Formula	Symmetry	System	measured	Theory	Computed band gap [eV]
PdCuPO	P4/nmm, #129	-	-	PBEsol+DMFT	0.00
Ge₂SiC	P4̄m2, #115	-	-	TPSS	0.00
AgBi₃S₆	P1̄, #2	uniaxial strain ε = +1.6% along [010]	-	HSE06 hybrid DFT	0.00
La₂PtPdP₂	P6̄m2, #187	(0001) in-plane biaxial strain of +2%	-	BLYP	0.00
ZnSnS₃	R3̄, #148	-	-	HLE17	1.62
Ba₅SrB₂P₂O₆	P6̄m2, #187	-	-	evGW0@r2SCAN	3.29
GeF4	I-43m	at 1 GPa	-	DD-RSH-CAM	13.53
TaMo₃	Fm3̄m, #225	-	-	MS0	0.00
MgCd₃S₄	C2/m, #12	-	-	r2SCAN+rVV10+SOC	1.05
FrLuTe₂	P6₃/mmc, #194	-	-	r2SCANh	2.19
LaOs₂Si₂	I4/mmm, #139	-	-	HSE06 hybrid DFT	0.00
Ag₃Sn	P6₃/mmc, #194	-	Ag3Sn (Pmmn): band gap = 0 eV (a metal, no gap)	HSEsol	0.00
InGa₃N₄	R3m, #160	-	InGa3N4 (alloy, P63mc): band gap = 2.55 eV (film, 105 nm, 295 K, optical transmission)	HSE06 hybrid DFT	1.72
ilmenite-type ZnTiO3	R-3	-	band gap = 3.1 eV	PBE0	5.51
BaAlInO4	P63	-	-	DFT (PBEsol)	2.44
NbMoSi4C6	Pmm2	-	-	SCAN	0.00
BaSrAsI	R3m	-	-	DD-RSH-CAM	2.54
PbO₂	C2/m, #12	-	PbO2 (β, P42/mnm): optical gap = 1.7 eV	HSE06 hybrid DFT	0.75
ZnS	R3m, #160	under biaxial strain of +4.5% in the (0001) plane, other dimensions fixed	unstrained ZnS (phase not stated): band gap = 3.68 eV (300 K)	DD-r2SCANH	3.35
ZrN	P-62m	+2.4% biaxial strain in the (0001) plane	unstrained ZrN (phase not stated): band gap = 0 eV (metallic, no gap)	HSE06 hybrid DFT	0.00
VAu	P4/mmm, #123	-	-	PBEsol+DMFT	0.00
ScZrTaO₆	P4₂nm, #102	(001) in-plane biaxial strain of +2.4%	-	HSE06 hybrid DFT	4.87
Sc3Ru2Zn	P4/mmm	-	-	optPBE-vdW	0.00
AlB2-type ScB₂	-	(0001) in-plane biaxial strain of +1.6%	unstrained ScB2 (P6/mmm): band gap = 0 eV (a metal, no gap)	HSE12s	0.00